Computed values

Na2NbSbO6 [P21/c] by an optimally tuned hybrid (PBE-based) → tuned amount of Fock exchange in the short range 25.2 %, position variance ⟨r²⟩ − ⟨r⟩² of the tuning Wannier function 1.00 Å²
orthorhombic Li₇Ti₁₆N₂₄ [Cmmm, #65] by r2SCAN → net spin moment 0.00 μB/atom
trigonal BaCa₇Mn₁₅BeP₁₆ [P3m1, #156], (10-11) facet by r2SCAN (remark: may be polar) → E_surf 0.84 J m-2
Hf2TaOs [Fm-3m], (311) surface by r2SCAN → E_surf 2.05 J m-2
hexagonal LaTa₇O₁₉ (lanthanum heptatantalate) [P-6c2, #188] by r2SCAN → volume 12.5 Å³/atom
Ca4Al2Si2O11 [C2] by r2SCAN → net spin moment 0.00 μB/atom
CuAu-ordered GaSb₀.₅As₀.₅ [P-4m2, #115], (113) facet by r2SCAN+rVV10 → E_surf 0.78 J m-2
HfPt11B3 [P-6m2] by r2SCAN → incompressibility 243 GPa
MoSi7Se8S7Cl [P1] by optB88-vdW (remark: the magnetic order is undecided) → highest magnetic moment on any atom 1.83 Bohr magnetons, magnetisation μ_0M 0.06 T, FM stabilisation energy against the most favourable competing order -1 meV per magnetic atom
trigonal CsBa₆HfRu₄O₁₈ [P3m1, #156] by r2SCAN+rVV10 → mass density 6.63 g/cm^3, decomposition energy ΔE_d (compound minus competing phases) 0 meV/atom, cohesive energy of the solid 5.69 eV per atom
Ba2YF7 [C2/c] by r2SCAN → incompressibility 82 GPa
MnCr2O6 [P42/mnm], (001) surface by r2SCAN → work function φ 7.24 eV
V2GaC [P63/mmc], dilute Cu solute by r2SCAN → enthalpy of dissolution per Cu atom 0.24 eV, enthalpy of dissolution per Cu atom at saturation 0.24 eV, volume change per Cu solute atom -1.3 Å3, ΔH_sol(saturation) − ΔH_sol(elemental reference) 0.00 eV
monoclinic Al₃Se₂S [C2/m, #12] by HSE06 → volume 26.8 Å³/atom
Sr10As2Se7 [P21/c], (10-1) surface by r2SCAN → ionization energy 3.54 eV
hexagonal MgReCN [P6₃mc, #186] by r2SCAN+rVV10 → mass density 10.00 g/cm^3, decomposition energy ΔE_d (compound minus competing phases) 182 meV/atom, cohesive energy of the solid 5.93 eV per atom
rhombohedral Pb₂TeI₂ [R-3m, #166], (0001) facet by r2SCAN+rVV10 → ionization energy 6.13 eV
tetragonal CaSO₄ (calcium sulfate) [I4₁/a, #88] by r2SCAN → net spin moment 0.00 μB/atom
monoclinic OsAs₂Se [P2₁/c, #14], temperature: 300, doping: 20 by r2SCAN → n-type Fermi surface complexity factor N_v*K* at 10²⁰ cm⁻³ and 300 K 0.9, n-type power factor anisotropy at 300 K (best-axis peak over worst-axis value at the same doping) 3.3, p-type Fermi surface complexity factor N_v*K* at 10²⁰ cm⁻³ and 300 K 1.3, ratio of the maximum p-type power factor along the best axis to the worst-axis power factor at the same carrier concentration and 300 K 3.7, two-signed thermopower at 300 K 0.0 μV K⁻¹
hexagonal Zr₁₆N₁₆H [P-6m2, #187], no spin by r2SCAN → formation energy from the elements -1.88 eV per atom
trigonal BaTiTeO₆ [P312, #149] by HSE06 → computed smallest direct band-gap energy E_g,dir 4.19 eV, computed energy gap including spin-orbit interaction 4.18 eV
orthorhombic Cu₃SbS₃ [Pnma, #62], point defect Hᵢ by the study of a defect (r2SCAN, against HSE06's band edges) → defect formation energy at mid-gap under the most favorable growth conditions 1.47 eV
tetragonal Zr₄NbC₅ [I4/mmm, #139] by r2SCAN → volume 12.7 Å³/atom
orthorhombic Ti₃BN [Cmcm, #63], (011) facet by PBEsol → E_surf 2.49 J m-2
monoclinic NaAgNi₂V₂O₈ [P2₁/m, #11] by HSE06 → computed smallest direct band-gap energy E_g,dir 3.52 eV, computed energy gap including spin-orbit interaction 3.49 eV
cubic Ba₂BiInO₆ [Fm-3m, #225] by r2SCANh → formation energy from the elements -2.13 eV per atom
triclinic CaPbBi₂Mn₄Al₂O₁₆ [P1, #1] by r2SCAN+U+rVV10 → shear modulus μ 52 GPa, Young's modulus (Y) 136 GPa
trigonal Ta₂B (ditantalum boride) [P-3m1, #164], (01-12) facet by r2SCAN → work function φ 3.96 eV
cubic CuAl₅S₈ [P4₃32, #212], no spin by r2SCAN+rVV10 → mass density 3.06 g/cm^3, cohesive energy of the solid 4.51 eV per atom [experiment: Cu0.5Al2.5S4 (alloy, spinel, Fd-3m): density = 3.06 g/cm³ (X-ray density)]
rock-salt SrTe [Fm-3m], no spin by r2SCAN+rVV10 → formation energy from the elements -2.04 eV per atom
tetragonal LaSi (lanthanum monosilicide) [I4₁/amd, #141] by revTPSS → volume 25.1 Å³/atom [experiment: LaSi (Pnma): volume = 25.16 Å³/atom (diffraction)]
tetragonal ordered In₀.₅Ga₀.₂₅Al₀.₂₅Te [I-42m, #121] by r2SCAN+rVV10 → formation energy from the elements -0.40 eV per atom